revPBE run on Co2FeSi (space group Fm-3m) finished: net magnetic moment μ = 1.40 μB/atom; vs experiment: saturation moment per atom = 1.492 μB (L2_1 Heusler, 5 K, SQUID magnetometry)
optB86b-vdW run on chalcopyrite CdSnP2 (space group I-42d) finished: lattice parameter a = 5.935 angstrom, c lattice constant = 11.634 angstrom; vs experiment: a = 5.9, c = 11.513 Å (X-ray diffraction)
PBEsol run on orthorhombic Cr₇C₃ (space group Pnma) finished: b lattice parameter = 6.859 angstrom, c lattice constant = 11.938 angstrom; vs experiment: a = 4.526, b = 7.01, c = 12.142 Å (diffraction, on the paper's own axes)
PBE0 run on alpha-BeSO₄ finished: ΔEf = -1.92 eV atom⁻¹; vs experiment: formation enthalpy = -1196 kJ/mol (298 K)
G0W0@HSE06 run on rock-salt LaP (space group Fm-3m), on the r2SCAN structure finished: calculated bandgap = 0.16 eV
RPBE run on CoB (space group Pnma) finished: lattice parameter a = 5.204 angstrom, b lattice parameter = 3.078 angstrom, c lattice constant = 3.940 angstrom; vs experiment: a = 5.243, b = 3.037, c = 3.948 Å (diffraction, on the paper's own axes)
HSEsol run on Li2In2GeSe6 (space group Cc) finished: calculated minimum direct energy gap = 2.08 eV; vs experiment: band gap = 2.3 eV
HSEsol run on CuSCN (space group Pbca) finished: calculated minimum direct energy gap = 3.66 eV; vs experiment: CuSCN (rhombohedral beta-CuSCN, R3m): smallest direct gap = 3.84 eV (film, UV-vis absorption)
BLYP run on orthorhombic AlSmO₃ (remark: of the electrons alone, at long wavelengths) finished: refr. index = 2.06, birefringence magnitude = 0.0386
rVV10 run on monoclinic Ca₄GdO₁₀B₃ (space group Cm) finished: site-resolved spin magnetic moment of Gd = 6.78 μB
HSE06+D3 run on alpha-GaAgO₂ finished: ΔEf = -1.31 eV atom⁻¹
vdW-DF-cx run on akimotoite (MgSiO₃) finished: B0 = 197 GPa; vs experiment: bulk modulus = 212 GPa (ilmenite, 300 K)